{"formula": "Heusler Co2MnGa", "sg": "Fm-3m", "case": "+1% biaxial strain in the (111) plane", "xc": "GGA-PBEsol", "volume [Å³/atom]": 11.3}
{"formula": "CoAlSb", "sg": "F-43m, #216", "xc": "SevenNet-l3i5 (machine-learned potential)", "longitudinal speed of sound in a polycrystal [km/s]": 4.977, "transverse speed of sound in a polycrystal [km/s]": 2.284, "elastic Debye temperature [K]": 297.4}
{"formula": "VNb2CN2", "sg": "Amm2", "xc": "r2SCAN meta-GGA", "resistivity at 300 K [μΩ cm]": 32.5}
{"formula": "ordered Cd0.5Hg0.5S", "sg": "C2, #5", "case": "+1.2% biaxial strain in the (010) plane", "xc": "r2SCAN meta-GGA", "volume [Å³/atom]": 23.1}
{"formula": "Ta2TiIr", "sg": "Fm-3m, #225", "xc": "r2SCAN meta-GGA", "formation energy [eV/atom]": -0.38}
{"formula": "1T-SnSe2", "sg": "P-3m1", "case": "+1.5% uniaxial strain along [11-20]", "xc": "r2SCAN+rVV10", "volume [Å³/atom]": 26.5, "measured": "unstrained SnSe2 (P-3m1): volume 25.74 Å³/atom (diffraction)"}
{"formula": "Ru5CoAl6", "sg": "P4/mmm", "xc": "r2SCAN meta-GGA", "resistivity at 300 K [μΩ cm]": 9.7}
{"formula": "zincblende aluminum nitride", "xc": "DD-r2SCANH", "calculated band gap [eV]": 5.47, "measured": "band gap 5.4 eV (zincblende, 0 K)"}
{"formula": "Cs2MoBr5", "sg": "P4/mmm, #123", "xc": "r2SCAN meta-GGA", "remark": "not the ground state; without LO-TO splitting", "highest zone-center phonon [cm-1]": 215}
{"formula": "ordered In0.5Ga0.5As", "sg": "R3m, #160", "xc": "r2SCAN meta-GGA", "lowest optical phonon at the zone centre (negative if imaginary) [cm⁻¹]": 38.75}
{"formula": "LiScNiSn", "sg": "F-43m, #216", "xc": "WC", "hole mass (harmonic mean over directions) [m_e]": 0.385}
{"formula": "MoW2N3", "sg": "Cm, #8", "xc": "r2SCAN meta-GGA", "formation energy [eV/atom]": -0.26}
{"formula": "Y2GeMoO8", "sg": "I-4, #82", "xc": "HSE06+BSE", "binding energy of the lowest direct exciton [eV]": 1.091, "energy of the lowest bright exciton [eV]": 3.078, "refractive index at 589 nm with excitons": 2.130}
{"formula": "Pt4AgTi4Cu", "sg": "Pmm2", "xc": "MACE-MPA-0 (machine-learned potential)", "shear modulus (Hill average) [GPa]": 55.75, "Young's modulus (Hill average) [GPa]": 150.7, "highest zone-centre vibration of the computed cell [cm⁻¹]": 240.8, "Poisson's ratio (Hill average)": 0.352, "longitudinal speed of sound in a polycrystal [km/s]": 4.474, "transverse speed of sound in a polycrystal [km/s]": 2.138}
{"formula": "BaMgPt2In", "sg": "F222, #22", "xc": "r2SCAN meta-GGA", "volume [Å³/atom]": 23.4}
{"formula": "La6MoSe12", "sg": "R-3, #148", "xc": "M06-SX", "calculated smallest direct gap [eV]": 0.925}
{"formula": "In2BiSb", "sg": "P-4m2, #115", "xc": "WC", "remark": "doubtful: it includes the strain energy of another functional's geometry", "energy of mixing from InSb and InBi in the F-43m structure [meV/atom]": 4.954}
{"formula": "Ti2Pt2GeSi", "sg": "R3m, #160", "case": "-2.25% uniaxial strain along [0001]", "xc": "GGA-PBEsol", "calculated smallest direct gap [eV]": 1.166}
{"formula": "rutile SnO2", "sg": "P42/mnm", "xc": "MS-PBEl", "volume [Å³/atom]": 12.4, "measured": "volume 11.92 Å³/atom (diffraction)"}
{"formula": "IrGe", "sg": "P213", "xc": "MACE-MPA-0 (machine-learned potential)", "shear modulus (Hill average) [GPa]": 48.45, "Young's modulus (Hill average) [GPa]": 135.1, "elastic constant C11 [GPa]": 283.4, "elastic constant C12 [GPa]": 179.0, "elastic constant C44 [GPa]": 46.09, "Poisson's ratio (Hill average)": 0.395}
{"formula": "paramontroseite vanadium dioxide", "sg": "Pnma, #62", "case": "+1% biaxial strain in the (001) plane", "xc": "MACE-MPA-0 (machine-learned potential)", "remark": "doubtful: it relaxed to a cell whose proportions differ from the given one's by over 8%; without LO-TO splitting", "highest zone-center phonon [cm-1]": 690, "measured": "unstrained VO2 (low-temperature phase, P21/c): highest zone-centre phonon 710 cm⁻¹ (infrared-active, E perpendicular to a_m, infrared spectroscopy)"}
{"formula": "InGa2AlP4", "sg": "P-4m2, #115", "xc": "PBEsol+D3(BJ)", "calculated band gap [eV]": 1.39}
{"formula": "Bi4S4I3Cl", "sg": "Cm", "xc": "PBEsol+D3(BJ)", "electron effective mass [m_e]": 0.59}
{"formula": "Sc2FePd", "sg": "P4/mmm, #123", "xc": "r2SCAN meta-GGA", "remark": "without LO-TO splitting", "highest zone-center phonon [cm-1]": 332}
{"formula": "Ta3Ru4Cu", "sg": "Pmmm, #47", "case": "+1.5% uniaxial strain along [001]", "xc": "HSE06 hybrid DFT", "density of states within about 0.2 eV of the Fermi level [states/eV per atom]": 0.101, "energy relative to the unstrained cell [meV/atom]": 3.083, "uniaxial stress, positive in tension [GPa]": 4.406}
{"formula": "vanadium disulfide (VS2)", "sg": "R-3m, #166", "case": "+1.6% biaxial strain in the (0001) plane", "xc": "r2SCAN+D3(BJ)", "density of states within about 0.2 eV of the Fermi level [states/eV per atom]": 0.339, "mean Fermi velocity [10⁵ m/s]": 2.056, "spin polarisation near the Fermi level [%]": 37.25, "largest spin moment on one atom [μB]": 1.028, "energy relative to the unstrained cell [meV/atom]": 0.319, "mean in-plane stress, positive in tension [GPa]": -0.498}
{"formula": "MgZrN2", "sg": "I41/amd, #141", "xc": "PET-OMat-S (machine-learned potential)", "lowest optical phonon at the zone centre (negative if imaginary) [cm⁻¹]": 172.9}
{"formula": "W2Al3", "sg": "P4/m, #83", "xc": "HSE06 hybrid DFT", "calculated band gap [eV]": 0.00}
{"formula": "TaRhIr2", "sg": "P4/mmm, #123", "xc": "r2SCAN meta-GGA", "resistivity times mean free path, ρλ (in the basal plane) [10⁻¹⁶ Ω m²]": 12.08, "resistivity times mean free path, ρλ (along c) [10⁻¹⁶ Ω m²]": 13.34}
{"formula": "WTaRh6", "sg": "P-6m2, #187", "xc": "MACE-MPA-0 (machine-learned potential)", "lowest optical phonon at the zone centre (negative if imaginary) [cm⁻¹]": 99.77}
{"formula": "NaHf2N3", "sg": "P-3m1", "case": "+0.5% biaxial strain in the (0001) plane", "xc": "PET-MAD-S 1.6 (machine-learned potential)", "lowest optical phonon at the zone centre (negative if imaginary) [cm⁻¹]": 68.24}
{"formula": "Na2Cu2SSe", "sg": "Amm2", "xc": "GGA-PBEsol", "remark": "without LO-TO splitting", "highest zone-center phonon [cm-1]": 427}